Computed values

Experiment gives unstrained TlBr (Pm-3m) a band gap of 2.68 eV. HSE06@PBE gives TlBr [F-43m] (at the lattice parameters of TlCl) a computed band gap of 3.38 eV. PBE+D3(BJ) predicts that Li3Hg [Fm-3m] (remark: without LO-TO splitting) has a highest zone-center phonon of 381 cm⁻¹. DFT-PBE predicts that hcp Re (under uniaxial strain of +1.6% in the [1-100] direction) (remark: doubtful) has a lowest optical phonon at the zone centre (negative if imaginary) of 89.71 cm⁻¹. DFT-r2SCAN gives GeZn2O3 [P63mc] an electron effective mass of 0.30 electron masses. DFT-PBE predicts that TaW2Mo [P2/m] (+2% uniaxial strain along [010], other dimensions held) has a computed band gap of 0.00 eV. MS2 predicts that CoTi2O4 [Fd-3m] (remark: doubtful: it includes the strain energy of another functional's geometry) has a formation energy of -2.57 eV per atom. r²SCAN+rVV10 predicts that 1T-TiS2 (+1% (0001) biaxial strain) has an energy relative to the unstrained cell of 1.834 meV/atom and a mean in-plane stress, positive in tension of 1.778 GPa. DFT-r2SCAN gives NaSrCoF6 [P1] a largest spin moment on one atom of 3.250 μB. In experiments on Ga2O3 (R-3c), the smallest direct gap is 5.3 eV (α (corundum)). DFT-PBE predicts that alpha-Ga2O3 [R-3c] has a computed smallest direct gap of 2.984 eV. GW (G₀W₀@PBE) predicts that Ge4SeS3 [Pm] has a computed band gap of 1.27 eV. DFT-r2SCAN gives ZnAl2P2I2 [Fmm2] (C2 site ordering, fraction of unlike pairs = 100%) (remark: doubtful: it includes the strain energy of another functional's geometry) an energy relative to the C2 order with 50% unlike pairs of -7.640 meV/atom. PET-OMat-S+D3(BJ) (machine-learned potential) predicts that In2SeS [P-6m2] has a volume of 27.8 Å³ per atom. mBJ predicts that CsLiZnF4 [P4/mmm] (at 2 GPa) has an electron effective mass of 0.67 electron masses. DFT-r2SCAN gives GeSnO3 [Pm-3m] a computed smallest direct gap of 2.735 eV. HSE06@PBE predicts that ordered Na0.5Li2.5P [P3m1] (+1% (0001) biaxial strain) has a computed smallest direct gap of 2.496 eV. optB88-vdW gives ordered PbS0.5Se0.25Te0.25 [P2/m] (-0.5% (001) biaxial strain) an energy relative to the unstrained cell of 0.332 meV/atom and a mean in-plane stress, positive in tension of -0.355 GPa. WC gives PbSnAs2 [P-6m2] (at the lattice parameters of PbSnSb2) a mean Fermi velocity of 5.676 10⁵ m/s. PET-MAD-S 1.6 (machine-learned potential) gives InGaAl4N6 [Cm] (-2% (010) biaxial strain) a volume of 11.1 Å³ per atom. PET-OMAD-S (machine-learned potential) gives Zr3ScN [Pm-3m] (1.5 GPa) a volume of 18.1 Å³ per atom. MACE-MPA-0 (machine-learned potential) predicts that a nanosheet of WHfTe4 (biaxial in-plane strain ε = +1.5%) (remark: without LO-TO splitting) has a highest zone-center phonon of 199 cm⁻¹. DFT-PBEsol gives a nanosheet of WSe2 a computed band gap of 1.67 eV. DFT-PBE predicts that ordered Hf0.25Ti0.75O2 [Immm] (under uniaxial strain of +2% in the [010] direction) has a volume of 11.4 Å³ per atom. PBE+D3(BJ) gives GaSbSe3 [Pnma] a formation energy of -0.36 eV per atom. DFT-PBEsol predicts that ordered SrHf0.5Ti0.5O3 [P4/mmm] (under uniaxial strain of -1.5% in the [100] direction) has an energy relative to the unstrained cell of 2.503 meV/atom and a uniaxial stress, positive in tension of -4.019 GPa. DFT-PBEsol gives Cu2GaAlO4 [P2/m] (on the lattice of Cu2InAlO4) a mean distance to the nearest neighbour of 1.912 Å and a mean distance from the Ga site to its 6 nearest neighbours of 2.061 Å. PET-OMat-S (machine-learned potential) predicts that IrCu2 [I4/mmm] has a formation energy of 0.14 eV per atom. MACE-MPA-0 (machine-learned potential) gives Zr2HfC3 [P-3m1] a volume of 13.0 Å³ per atom. PBE0@PBE predicts that Na3In2Cl5 [C2/m] (at the lattice parameters of Na3Ag2Cl5) has a computed smallest direct gap of 3.961 eV. PET-MAD-S 1.6+D3(BJ) (machine-learned potential) predicts that Al7N2P3As2 [Cm] (3 GPa) has a volume of 16.8 Å³ per atom. DFT (LDA) gives InGaAl2O6 [Cm] (+1% biaxial strain in the (001) plane) a hole mass (harmonic mean over directions) of 0.961 m_e, an energy relative to the unstrained cell of 0.772 meV/atom and a mean in-plane stress, positive in tension of 1.455 GPa. When unstrained Ge (diamond, Fd-3m) is measured, the highest zone-centre phonon is 300.7 cm⁻¹ (single crystal, 298 K, Raman scattering). DFT-r2SCAN gives 4H-Ge (strained +5.4% in shear between [1-100] and [11-20]) (remark: without LO-TO splitting) a highest zone-center phonon of 299 cm⁻¹. PET-OMAD-S (machine-learned potential) predicts that LuAu2In [Fm-3m] has a lowest optical phonon at the zone centre (negative if imaginary) of 70.03 cm⁻¹.